DFT results

rev-vdW-DF2//r²SCAN+rVV10 gives the reaction [C4H10O3P]* + Ru(tmm)(CO)3 → [C4H10O3P]Ru(tmm)(CO)2* + CO (Ru(tmm)(CO)3 = tricarbonyl(trimethylenemethane)ruthenium) at a full inhibitor layer of butylphosphonic acid (bound by BuPO3H2 + OH* → PC4H10O3* + H2O; 3.4 per nm²) on amorphous SiO2 with 4.1 OH per nm² (1.45 nm² cell) (remark: not checked against measurements; one patch of a glass that a learned potential made; the slab has a lower form) a reaction energy to the adsorbed products, relative to the separated reactants of 0.79 eV and an overall reaction energy, separated reactants to separated products of 1.02 eV.

transition-state theory with Eckart tunneling on ωB97M-V//ωB97X-D3(BJ) predicts that the gas-phase reaction Si(CH3)3(OCH3) + Si(NH2)(OSiH3)3 → Si(CH3)3(NHSi(OSiH3)3) + CH3OH (second reactant: a molecular model of an amino group on oxide; surface modeled: silicon oxynitride) (remark: not checked against measurements) has a log₁₀ reaction probability per collision (100 °C, high-pressure limit) of -28.3, a log₁₀ reaction probability per collision (200 °C, high-pressure limit) of -24.3, a log₁₀ reaction probability per collision (300 °C, high-pressure limit) of -21.6 and a log₁₀ reaction probability per collision (400 °C, high-pressure limit) of -19.7.

rev-vdW-DF2//r²SCAN+rVV10 predicts that the reaction O-[C3H9Si]* + MoCp2H2 → O-MoH(C5H5)2* + [C3H9Si]H (MoCp2H2 = bis(cyclopentadienyl)dihydridomolybdenum) at a full inhibitor layer of (dimethylamino)trimethylsilane (bound by SiMe3(NMe2) + H* → SiC3H9* + C2H7N; 2.7 per nm²), less one molecule per cell, on amorphous Al₂O₃ with 7.2 OH/nm² (simulation cell cross-section 1.11 nm²) (remark: not checked against measurements; one patch of a glass that a learned potential made; the slab has a lower form) has a reaction energy to the adsorbed products, relative to the separated reactants of 1.49 eV and an overall reaction energy, separated reactants to separated products of 1.36 eV.

HSE06-D3//r²SCAN+rVV10 predicts that B₂H₆ on unpassivated MgO(100) (coverage 0.71 per nm², reacted: 1 of its B on 2 Mg and 1 O, rearranged, and in the adsorbate 1 B-H bond opened) (remark: not checked against measurements; other products may be lower) has a reaction energy for chemisorption from the gas, with reaction at the surface (negative = exothermic) of -1.43 eV.

HSE06 gives monoclinic HfO₂ of space group P21/c doped with Ta at a 12.5% cation-site fraction and N at a 6.25% anion-site fraction (stress-free, Hf₂₈Ta₄O₆₀N₄ SQS supercell, one configuration) (remark: not checked against measurements) a minimum pseudocubic lattice parameter of 5.107 angstrom, an intermediate pseudocubic lattice parameter of 5.151 angstrom and a longest pseudocubic lattice parameter of 5.294 angstrom.

binary-encounter-Bethe (BEB) theory on Hartree-Fock orbitals with an ωB97M-V threshold gives gaseous GaMe2I (name: iododimethylgallium) (remark: not checked against measurements) a Maxwellian electron-impact ionization rate coefficient at Te = 2 eV of 6.3e-16 m³/s, a Maxwellian electron-impact ionization rate coefficient at Te = 3 eV of 4.4e-15 m³/s, a Maxwellian electron-impact ionization rate coefficient at Te = 5 eV of 2.5e-14 m³/s and a Maxwellian electron-impact ionization rate coefficient at Te = 10 eV of 1.1e-13 m³/s.

transition-state theory on rev-vdW-DF2//r²SCAN+rVV10 gives the ligand transfer O* + Hacnac → O-H* + acnac* (acnac = 4-iminopent-2-en-2-olate), which hands acnac to a top Zn atom (originally bonded to 3 O) on clean (10-10)-oriented slab of wurtzite ZnO (1.34 nm^2 surface supercell) (remark: not checked against measurements) a log10(k/s⁻¹) from the adsorbed state at 150 °C of 11.6, a log10(k/s⁻¹) from the adsorbed state at 250 °C of 11.9 and a log10(k/s⁻¹) from the adsorbed state at 350 °C of 12.1.

r²SCAN+rVV10 gives Cu(100) + 15.8 N/nm² (adsorbed on the bare surface) (1.01 nm^2 surface supercell) (remark: a rebuilt layer, which a real surface needn't reach) an average Bader charge before modification on lifted surface Cu bonded to 2 added N of -0.02 e, a mean Bader charge of lifted surface Cu bonded to 2 N from the added atoms, after modification of 0.57 e, a mean Cu–Cu back-bond length before modification (intact bonds, lifted surface Cu bonded to 2 added N) of 2.505 angstrom and an avg. d(Cu–Cu) of intact backbonds after modification (lifted surface Cu bound to 2 added N) of 2.644 angstrom.

B2GP-PLYP-D3(BJ)//ωB97X-D3(BJ) predicts that the gas-phase dissociative electron attachment e⁻ + WF(NH2) → WF⁻ + NH2 (remark: not checked against measurements; a ground state's spin is unsure) has a thermochemical threshold Eth(0 K) of 3.38 eV.

r²SCAN predicts that an O atom (bonded to 1 In and 2 Ga; 2.79 Å from the defect) at interstitial H (charge -1; as a hydroxyl; nearest metals Zn at 2.5 Å, Ga at 2.6 Å, In at 2.7 Å, Zn at 2.8 Å and Ga at 3.0 Å) in reduced-density amorphous InGaZnO₄ (ρ = 5.53 g cm⁻³) (remark: such values missed their lab check; a learned potential made the glass; the structure isn't a minimum in HSE06; metals trap two of the electrons, and in HSE06 such forms are almost never as stable as charge +1; includes a lasting rearrangement of the glass) has a ¹⁷O C_Q of 6.72 MHz and an EFG asymmetry parameter η of 0.35.

PBEsol gives interstitial lithium (Liᵢ) in HZO (space group Pc, #7) (alloy with ordered site occupancies, in the most stable geometry found along its diffusion pathway) (remark: a rival form or path lies close; not checked against measurements) a relaxation volume at charge +1, Fermi level at the top of the valence band of 4.5 Å3 and a charge-state +1 relaxation volume, Fermi level pinned to the conduction band edge of 6.7 Å3.

RPBE predicts that SrCu₂Ga (space group R-3m, #166) has a unit-cell edge length a of 4.3442 angstrom and a c-axis length of 16.3165 angstrom. Experiment gives it a = 4.271, c = 15.925 Å (diffraction).

r²SCAN+rVV10 gives polar orthorhombic (Pca21) ZrO₂ with Ba on 3.12% of the cation sites and compensating vacancies on 1.56% of the O sites (cell and ions relaxed to zero stress, single Zr₃₁BaO₆₃ SQS cell, single-domain state, 1 along the long axis, 3 along P measured from the fluorite phase) (remark: not checked against measurements) a piezoelectric coefficient e33 of -1.62 C/m2, a piezoelectric coefficient e31 of -1.64 C/m2, a piezoelectric coefficient e32 of -2.06 C/m2, a piezoelectric coefficient e15 of -0.26 C/m2 and a piezoelectric coefficient e24 of 0.64 C/m2.

HSE06 gives an arsenic substitutional on hafnium (As_Hf) in monoclinic hafnium oxide (space group P2₁/c, #14) (charge -2, spin 1/2, about C1 symmetry, nucleus: O with 3 Hf at 2.04 to 2.14 Å, 2.86 Å from the atom with the most spin) (remark: this charge is never the stable one) a ¹⁷O isotropic hyperfine coupling constant of -13.4 MHz, an electron–nuclear dipolar coupling constant T for ¹⁷O (A∥ = A_iso + 2T) of -1.41 MHz, an e²qQ/h for ¹⁷O of 0.89 MHz, an EFG asymmetry parameter η of 0.88, a N↑ − N↓ in the atom's Voronoi cell of 0.016 electrons and a Ns↑ − Ns↓ in the atom's PAW sphere of 0.001 electrons.

rev-vdW-DF2 with spin-orbit coupling gives the AbA/CaC/AcA polytype of 3-layer MoS₂ (site order: bottom to top, uppercase = anion) (remark: not checked against measurements) a theoretical bandgap energy of 1.05 eV.

r²SCAN molecular dynamics gives one impact of a neutral 25 eV Ar atom on bare Si0.5Ge0.5(100), with buckled dimers (p(2×2)) (incident along the normal, on a line that passes 0.68 Å from Ge 4.4 Å below the top and 1.25 Å from Si 5.8 Å below the top, slab at 0 K, depths below the host's highest atom, negative above it) (remark: one trajectory, not a mean) a projectile kinetic energy Ek at time 38.1 fs of 18.65 eV, a projectile kinetic energy Ek at time 45.3 fs of 13.59 eV, a projectile kinetic energy Ek at time 54.7 fs of 2.17 eV, a projectile kinetic energy Ek at time 94 fs of 0.79 eV, a projectile kinetic energy Ek at time 215.2 fs of 0.03 eV and a projectile kinetic energy Ek at time 359.2 fs of 1.51 eV.

PBEsol on HSE06 geometries predicts that Mo on Si's site in diamond cubic Si (space group Fd-3m) (charge 0, spin 1, about Td symmetry, nucleus: Si with 4 Si at 2.35 to 2.36 Å, 3.89 Å from the atom with the most spin, mean of 12 alike) (remark: the isotropic part lacks core polarization) has an A_iso(²⁹Si) of -17.4 MHz and an anisotropic part b of the silicon-29 hyperfine interaction (where A∥ = a + 2b) of -1.12 MHz.

PBE0-D3(BJ)//ωB97X-D3(BJ) predicts that the gas-phase ligand-exchange reaction NbBr₅ + Si₂H₆ → NbHBr₄ + SiH₃SiH₂Br (remark: not checked against measurements) has an activation enthalpy at 298 K relative to the separated reactants on the singlet surface of 50.6 kJ mol⁻¹.

DD-PBE0 predicts that an O vacancy holding one H in amorphous In-Ga oxide (In:Ga = 2:1) (mean over sites, Fermi level at the conduction band minimum, against ½O2 and ½H2) (remark: a learned potential made the glass; not checked against measurements; some of its traps are shallow in r2SCAN, and may ionise in a larger cell) has an E_form, charge state -1 of 4.77 eV.

r²SCAN predicts that a Zn atom (bonded to 4 O at 1.93 to 2.05 Å) in Ga-Zn-O in the amorphous phase (Ga:Zn at. ratio 1:2) (defect-free, melt-quenched sample 1) (remark: such values missed their lab check; a learned potential made the glass) has a C_Q(⁶⁷Zn) of 20.6 MHz and an EFG asymmetry parameter η of 0.46.

rev-vdW-DF2 on r²SCAN+rVV10 geometries gives single Ni atom on freestanding 1H-WS₂ monolayer with one S vacancy in the top S layer (remark: the same calculation in r2SCAN+rVV10 missed its lab check) an Eb at the lowest-energy site, relative to the free atom (positive = bound) of 4.43 eV, an ETS − E_free atom for penetration through the sheet of 0.37 eV, an energy of the most strongly bound site measured from the adatom state on the pristine sheet of -1.27 eV and an energy at the top of the pass-through path measured from the adatom state on the pristine monolayer of 3.54 eV.

rev-vdW-DF2 gives CHOH* → HCO* + H* on the Sc/Si-terminated ScSi(010) surface (lattice constants c < a < b) (remark: this method missed its lab check; the program warned about an electronic state) a barrier height from the adsorbed reactant to the transition state of 0.58 eV.

rev-vdW-DF2 gives an adlayer of CH3O on Si-terminated IrSi(011) (axes b < a < c) (1.57 nm² cell) (remark: not checked against measurements; the surface itself rearranges) a coverage-dependent average formation energy per adsorbate, θ = 6.4 nm⁻², relative to CH₄, H₂O and H₂ in the gas phase of 0.03 eV, a coverage-dependent average formation energy per adsorbate, θ = 7.6 nm⁻², relative to CH₄, H₂O and H₂ in the gas phase of 0.22 eV, a coverage-dependent average formation energy per adsorbate, θ = 8.9 nm⁻², relative to CH₄, H₂O and H₂ in the gas phase of 0.37 eV and a coverage-dependent average formation energy per adsorbate, θ = 10.2 nm⁻², relative to CH₄, H₂O and H₂ in the gas phase of 0.52 eV.

rev-vdW-DF2 predicts that SiC/Ru(10-15) has a nearest-neighbour C_ads–Ru_surf distance of 1.98 angstrom, a nearest-neighbour Si_ads–Ru_surf distance of 2.44 angstrom and a C–Si bond length in the adsorbate of 2.00 angstrom.